Computed values

Compound	Space group	Case	expt.	Method	Remark	Formation energy [eV atom⁻¹]
Mg2Sn3GeO6	Cm	-	-	r²SCAN	-	-1.75
TiVO₄	No. 29	-	-	HSE06	doubtful: the cell's symmetry or starting geometry may have kept it from a lower structure	-2.88
YMoN₃	No. 15	-	-	PBEsol	-	-1.00
TaSn₂	No. 70	-	-	LDA	doubtful: it includes the strain energy of another functional's geometry	-0.06
CrPt₅	No. 123	-	-	HSE06	doubtful: it includes the strain energy of another functional's geometry	-0.13
TaSi₇C₈	No. 160	-	-	BLYP	doubtful: it includes the strain energy of another functional's geometry	-0.18
Ti₆Pb₂O	No. 164	-	-	r²SCAN	-	-0.78
V₁₄PdIr	No. 221	-	-	LDA	doubtful: it includes the strain energy of another functional's geometry	-0.16
CaPdGe	P21/c	-	-	HSE06	doubtful: it includes the strain energy of another functional's geometry	-0.86
Sc2STe2	Cm	sheet, 1 layer	-	r2SCAN+D3(BJ)	-	-1.44
ordered Cd₀.₅Hg₀.₅O	No. 166	-	-	HSE06	-	-0.69
AuBiSbF₁₂	No. 1	-	-	LDA	doubtful: it includes the strain energy of another functional's geometry	-1.84
La₅SnTe₄	No. 87	-	-	PBEsol	-	-1.47
Sc4Bi4TeSe3	I4mm	-	-	PET-MAD-S 1.6 (machine-learned potential)	-	-0.97
Ti₂Ru₆C	No. 225	-	-	MS-B86bl	-	-0.29
La₂PtAl	No. 160	-	-	r2SCAN+rVV10	-	-0.78
NbTi₂Mo₂S₁₀	No. 8	nanosheet, 1-layer slab	-	r2SCAN+D3(BJ)	-	-1.11
HgZnSSe	No. 8	-	-	HSE06	-	-0.55
TaPd3	P21/m	-	TaPd3 (I4/mmm): formation enthalpy = -144.4 kJ/mol (direct synthesis calorimetry at 1473 K)	LDA	doubtful: it includes the strain energy of another functional's geometry	-0.51
RuIr₂Cu₂Al₄	No. 119	-	-	SevenNet-0 (machine-learned potential)	-	-0.04
Ba₂SH₂	No. 164	-	-	PET-OMAD-S (machine-learned potential)	-	-1.14
Cu2CdSiS2Se2	Fmm2	-	-	r²SCAN	-	-0.56
Mg₂TaN₃	No. 12	-	-	PBEsol	-	-1.21
KAlC2O6	R-3	-	-	r²SCAN	-	-2.12